Volume: calculated and measured

Sc(NH3)2Br3 (P-1). Calculations give 15.02 Å³/atom with r2SCAN+rVV10. In the lab it is 15.60 Å³/atom (293 K, diffraction).

hcp Li (P63/mmc). Calculations give 20.66 Å³/atom with HSE06, 19.02 Å³/atom with LDA and 20.13 Å³/atom with PBE. Experiment gives 21.34 Å³/atom (78 K, diffraction).

Hg3SbAsS3 (P21/c). Calculations give 25.15 Å³/atom with r2SCAN+rVV10. Measurements give 24.74 Å³/atom (diffraction).

perovskite NdRhO3 (Pnma). Calculations give 12.18 Å³/atom with r²SCAN and 12.03 Å³/atom with HSE06. In the lab it is 12.01 Å³/atom (294 K, diffraction).

Pb3SI3Br (P21/m). Calculations give 33.26 Å³/atom with HSE06+D3, 37.88 Å³/atom with PBE and 34.81 Å³/atom with r2SCAN+rVV10. Measurements give 34.20 Å³/atom (293 K, diffraction).

C4H10N2O (P21/c). Calculations give 7.58 Å³/atom with r2SCAN+rVV10. In the lab it is 8.20 Å³/atom (150 K, diffraction).

C2HO2Br3 (C2/c). Calculations give 18.78 Å³/atom with r2SCAN+rVV10. In the lab it is 19.52 Å³/atom (133 K, diffraction).

Nd(SeO3)Cl (Pnma). Calculations give 16.99 Å³/atom with r²SCAN. In the lab it is 16.87 Å³/atom (diffraction).

NaInTe2 (I4/mcm). Calculations give 31.6 Å³/atom with HSE06, 32.21 Å³/atom with PBE and 31.56 Å³/atom with PBE0. Experiment gives 31.53 Å³/atom (diffraction).

K3NaW2O8 (C2/c). Calculations give 17.79 Å³/atom with HSE06, 17.04 Å³/atom with r²SCAN and 16.52 Å³/atom with r2SCAN+rVV10. Experiment gives 17.39 Å³/atom (293 K, diffraction).

C7NClF4 (Pca21). Calculations give 13.2 Å³/atom with r2SCAN+rVV10. Measurements give 14.17 Å³/atom (180 K, diffraction).

CuC32N8F16 (P-1). Calculations give 12.55 Å³/atom with r²SCAN. In the lab it is 12.24 Å³/atom (120 K, diffraction).